DFT-r2SCAN predicts that neutral interstitial hydrogen in CsCl2 (No. 139) (30-site supercell, μ_Cl at the Cl-rich limit) has a ΔEf of 2.26 eV.
DFT-PBEsol gives ZrTi2Co3Cu6 (No. 69) an atomic volume of 12.3 Å³/atom.
Experiment gives ZnO2 (Pa-3) a band gap of 4.6 eV (nanostructure, optical absorption). DFT-HSE06 predicts that lead on the zinc site in cubic zinc peroxide (on 1 of 16 sublattice sites) has a calculated largest gap near EF of 3.905 eV and a calculated E_LUMO − E_HOMO of 3.905 eV.
DFT-PBEsol gives the In4N3As (11-20) surface (No. 156) (d_slab = 5.5 Å) an electron affinity (EA) of 4.74 eV.
DFT-HSE06 predicts that a neutral oxygen interstitial in CaFeTeO6 (No. 149) (27 atoms per supercell) (remark: doubtful) has a calculated largest gap near EF of 1.208 eV.
r2SCAN+SOC gives the (101) surface of Ca3Ag2Zn (P4/mmm) (13.8 Å film) (remark: doubtful: it includes the strain energy of another functional's geometry) a surface formation energy of 0.82 J m-2.
DFT-r2SCAN predicts that SrPbAl2O6 (No. 225) has a mean density of states in a window of roughly ±0.4 eV centred on EF of 0.571 states/eV per atom, a VRH shear modulus G of 82.96 GPa, a VRH-averaged elastic modulus E of 212.9 GPa, a Poisson's ratio (Voigt–Reuss–Hill average) of 0.283, a polycrystalline longitudinal elastic wave velocity vl of 6.323 km s⁻¹ and a speed of sound (shear waves, polycrystal) of 3.477 km s⁻¹.
PET-OMAD-S (machine-learned potential) gives a neutral tellurium vacancy (site 1 of 3) in ordered PbSe0.375Te0.625 (No. 10) (32-atom host supercell, chemical potentials taken from the elemental phases) a ΔEf of 1.90 eV.
DFT-r2SCAN gives a neutral La vacancy (next to 6 Se) in La3Se2S (P-3m1) (24-atom cell) a mean density of states in a window of roughly ±0.4 eV centred on EF of 0.484 states/eV per atom.
DFT-HSE06 gives the Sr2Pb (0 0 1) surface (No. 62) (d_slab = 10.1 Å) a valence band maximum below the vacuum level of 2.69 eV.
LDA (VWN) predicts that a two-dimensional crystal of arsenic triselenide (As2Se3) (No. 164) (thickness of 3 layers) has an electron effective mass m* of 0.09 m0.
r2SCAN+rVV10 gives a two-dimensional crystal of CdGeBr4 (No. 12) (thickness of 2 layers) an electron affinity (EA) of 3.70 eV.
HISS gives a neutral sulfur vacancy (next to 2 As) in a sheet of AsS2 (30 atoms per supercell) (remark: doubtful) an electron affinity (EA) of 3.52 eV.
HISS predicts that the (11-20) surface of ZrAuIn (P63mc) (4.6 Å film) has a work function Φ of 4.48 eV.
DFT-r2SCAN predicts that the (010) surface of VCr (Imma) (8.1 Å film) has a mean nearest-neighbour distance of 2.384 angstrom, a z_max − z_min of the slab's atomic positions of 5.935 angstrom and a shortest interatomic contact of 2.349 angstrom.
HSE12 gives the (100) surface of TiAgAl2 (I-4m2) (7.8 Å film) (remark: doubtful: it includes the strain energy of another functional's geometry) a surface formation energy of 1.69 J m-2.
DFT-r2SCAN gives the TiCo2Sn (1 1 0) surface (No. 123) (d_slab = 6.5 Å) (remark: doubtful: it includes the strain energy of another functional's geometry) a surface formation energy of 1.31 J m-2.
rev-vdW-DF2 predicts that a neutral La interstitial in La2Ni4InGa3 (P-4m2) (30-atom cell, from the pure elements) (remark: doubtful: it includes the strain energy of another functional's geometry) has a ΔEf of 3.17 eV.
DFT-r2SCAN gives the (100) surface of TiPt8 (I4/mmm) (4.1 Å film) a calculated VBM–CBM gap of 0.00 eV.
r2SCAN+rVV10 gives the K2CaSn2S4 (0 1 0) surface (No. 12) (d_slab = 8.1 Å) a surface formation energy of 0.49 J m-2.
PET-OMat-S (machine-learned potential) predicts that Lu substituting for Sn in Ti3Sn (Pm-3m) (1 in 8) has an energy of substitution of 2.20 eV.
HSE06+D3(BJ) gives aluminum on the tin site in SnZrNb2S8 (No. 156) (on 1 of 4 sublattice sites) a mean density of states in a window of roughly ±0.4 eV centred on EF of 0.344 states/eV per atom.
DFT-HSE06 gives BaSr2Fe2PbO9 (No. 164) a calculated VBM–CBM gap of 0.00 eV.
mBEEF gives Ru substituting for Ir (4-fold site) in Sr2MgIr3Sb4 (C222) (1 in 9) a mean density of states in a window of roughly ±0.4 eV centred on EF of 0.528 states/eV per atom.
r2SCAN+SOC gives the (100) surface of BaAu2GaAl (P4/nmm) (6.9 Å film) (remark: doubtful) a mean density of states in a window of roughly ±0.2 eV centred on EF of 0.562 states/eV per atom.
AM05 predicts that Pd2AuSn (No. 123) has a mean density of states in a window of roughly ±0.4 eV centred on EF of 0.505 states/eV per atom.
rVV10 gives phosphorus on the selenium site (3-fold site) in Bi10Se3 (No. 166) (on 1 of 12 sublattice sites) an energy of substitution of 1.02 eV.
DFT-r2SCAN predicts that neutral interstitial lithium in Cu2HfAs2 (No. 164) (30 atoms per supercell) has a largest displacement magnitude among host-lattice atoms of 0.101 angstrom.
DFT-r2SCAN gives neutral interstitial hydrogen in CsAcSSe (No. 160) (28 atoms per supercell) a largest displacement magnitude among host-lattice atoms of 0.142 angstrom.
DD-RSH-CAM gives a neutral chromium vacancy in Tl2Cr2PbO8 (No. 166) (26 atoms per supercell) a calculated largest gap near EF of 3.380 eV and a calculated E_LUMO − E_HOMO of 3.380 eV.
DFT-PBEsol gives the ZnHfN2 (1 1 0) surface (No. 122) (d_slab = 9.9 Å) an electron affinity (EA) of 2.70 eV.
r2SCAN+SOC gives Y3Ag2Si4 (No. 12) a mean density of states in a window of roughly ±0.4 eV centred on EF of 0.343 states/eV per atom.